DFT results

At the rev-vdW-DF2 level, K2SnAs2S6 (P-3) shows a volume of 25.6 Å³ per atom. Measurements on it find a volume of 25.59 Å³/atom (293 K, diffraction).
At the hybrid DFT (HSE06) level, anti-Ruddlesden-Popper Ba4Bi2O shows an energy of formation of -1.60 eV per atom.
According to r2SCAN+rVV10, LuMgPb (I4/mmm) has a highest plasma frequency of any direction of 3.49 eV and a difference between the highest and the lowest plasma frequency of 1.20 eV.
According to a calculation of effective masses (r2SCAN on HSE06's structure, without spin-orbit coupling), Tl2HgSiS4 (I-42m) has a hole mass in the lightest direction of 1.26 mₑ, a hole mass in the heaviest direction of 1.88 mₑ, a holes' distance to the next band at their edge of 0.27 eV, an electrons' least distance to the next band, among the states near their edge of 1.49 eV, a holes' least distance to the next band, among the states near their edge of 0.20 eV and a distance from the electrons' edge to the other spin's of 0.00 eV.
According to r2SCAN+rVV10, Tl3SeI (Cmcm) has a hole mass in the heaviest direction of 2.41 mₑ, a holes' distance to the next band at their edge of 0.16 eV, an electrons' least distance to the next band, among the states near their edge of 0.77 eV, a holes' least distance to the next band, among the states near their edge of 0.00 eV and a mean mass of the heavier carrier of 0.29 mₑ.
According to DFT (r2SCAN), BaCu2SeS (I4mm) has a share of the other modes' expansion at 300 K that stiffening modes cancel, by r2SCAN of 0.0 %.
According to DFT (PBE), BaSrIn4P4 (P-3m1) has a density of 4.83 g/cm³, an energy above competing phases of 0 meV/atom and a cohesive energy of 3.28 eV/atom.
According to DFT (r2SCAN), LuSI (Pmmn) has an electronic permittivity of 4.57.
At the r2SCAN+rVV10 level, NaB2F7 (Cmcm) shows a net moment of 0.00 μB per atom.
At the DFT (r2SCAN) level, Ca2GaSbO6 (P21/c) shows an electronic permittivity by r2SCAN of 3.93.
At the DFT (r2SCAN) level, pyroxene CaZnGe2O6 shows a hole mass in the heaviest direction of 9.67 mₑ, a holes' distance to the next band at their edge of 0.08 eV, an electrons' least distance to the next band, among the states near their edge of 2.24 eV, a holes' least distance to the next band, among the states near their edge of 0.00 eV, a distance from the electrons' edge to the other spin's of 0.00 eV and a distance from the holes' edge to the other spin's of 0.00 eV.
At the DFT (r2SCAN) level, SrAl2P2 (P63/mmc) shows a calculated Kane energy of the transition across the least direct gap of 4.98 eV.